## α-Si3N4
rSCAN results
remark: doubtful: it includes the strain energy of another functional's geometry
formation energy per atom: -1.3 eV per atom
measured: formation enthalpy -828.7 kJ/mol (powder, 298.15 K, fluorine combustion calorimetry)

## V2NbWO8 (Imm2)
DFT-PBE results
remark: doubtful: it includes the strain energy of another functional's geometry
formation energy per atom: -2.4 eV per atom

## KScO2 (R-3m)
DFT-PBEsol results
formation energy per atom: -2.9 eV per atom

## RuNiSi4 (P4/mmm)
DFT-PBE results
formation energy per atom: -0.3 eV per atom

## Ge5SiP6 (Cm), two-dimensional crystal, 1-layer slab
MACE-MPA-0+D3(BJ) (machine-learned potential) results
formation energy per atom: 0.1 eV per atom

## FePtNi (P3m1)
SevenNet-l3i5 (machine-learned potential) results
formation energy per atom: 0.1 eV per atom

## Hf4CN (Cmmm)
DFT-PBEsol results
remark: doubtful: it includes the strain energy of another functional's geometry
formation energy per atom: -1.1 eV per atom

## TiNiS2 (Imm2)
MACE-MPA-0 (machine-learned potential) results
formation energy per atom: -0.9 eV per atom

## Ti3C2N (Immm)
PET-OMAD-S (machine-learned potential) results
formation energy per atom: -1.3 eV per atom

## Sc3AlInN5 (Cm)
DFT-r2SCAN results
remark: doubtful: it includes the strain energy of another functional's geometry
formation energy per atom: -1.5 eV per atom

## Ta2TiC3 (I4/mmm)
DFT-r2SCAN results
remark: doubtful: it includes the strain energy of another functional's geometry
formation energy per atom: -0.9 eV per atom

## Mo3Al (Immm)
r2SCAN+rVV10 results
remark: doubtful: it includes the strain energy of another functional's geometry
formation energy per atom: -0.1 eV per atom

## HfZrTi3MoN6 (Cm)
DFT-r2SCAN results
formation energy per atom: -1.6 eV per atom

## Ga3As2Sb (Imm2)
revPBE results
formation energy per atom: -0.3 eV per atom

## Zn2HfGeO6 (R3)
WC results
formation energy per atom: -2.1 eV per atom

## Sb3As5O12 (P1)
PBE+D3(BJ) results
formation energy per atom: -1.2 eV per atom

## Sb2STe2 (R3m)
MACE-MPA-0+D3(BJ) (machine-learned potential) results
formation energy per atom: -0.2 eV per atom

## ZrSn2PtSe8 (P2/m)
PBE+D3(BJ) results
formation energy per atom: -0.6 eV per atom

## Hf2PtNiSn2 (R3m)
DFT-PBEsol results
formation energy per atom: -0.8 eV per atom

## orthorhombic Ta3N5
DFT-PBE results
formation energy per atom: -1.1 eV per atom
measured: formation enthalpy -849.8 kJ/mol (powder, high-temperature oxide melt drop solution calorimetry)

## TaNbO5 (Pmc21)
DFT-PBEsol results
formation energy per atom: -2.7 eV per atom

## In2GaSeS3 (P3m1), two-dimensional crystal, 1-layer slab
PET-MAD-S 1.6 (machine-learned potential) results
remark: doubtful: it includes the strain energy of another functional's geometry
formation energy per atom: -0.6 eV per atom

## Mg4Ge2SnSiN8 (P1)
optB88-vdW results
formation energy per atom: -0.9 eV per atom

## VN (P63/mmc)
DFT-PBE results
formation energy per atom: -1.1 eV per atom
measured: VN (Fm-3m): formation enthalpy -217.2 kJ/mol (298 K)

## SiGe2N4 (P21/m)
DFT (LDA) results
remark: doubtful: it includes the strain energy of another functional's geometry
formation energy per atom: -0.7 eV per atom

## Zr2InC MAX phase (P63/mmc)
DFT-PBEsol results
formation energy per atom: -0.8 eV per atom

## HgGeBr6, two-dimensional crystal
PBE+D3 results
remark: doubtful: it includes the strain energy of another functional's geometry
formation energy per atom: -0.6 eV per atom

## BaSrPb6 (Fm-3m)
DFT-r2SCAN results
formation energy per atom: -0.5 eV per atom

## Co2B (I4/mcm)
DFT-PBE results
remark: doubtful: it includes the strain energy of another functional's geometry
formation energy per atom: -0.3 eV per atom

## GeSiC (P3m1)
DFT-PBEsol results
remark: doubtful: it includes the strain energy of another functional's geometry
formation energy per atom: 0.4 eV per atom

## PdPtGe2 (Pmc21)
DFT-PBEsol results
formation energy per atom: -0.5 eV per atom

## TiIrO3 (R3c)
MACE-MPA-0 (machine-learned potential) results
formation energy per atom: -1.9 eV per atom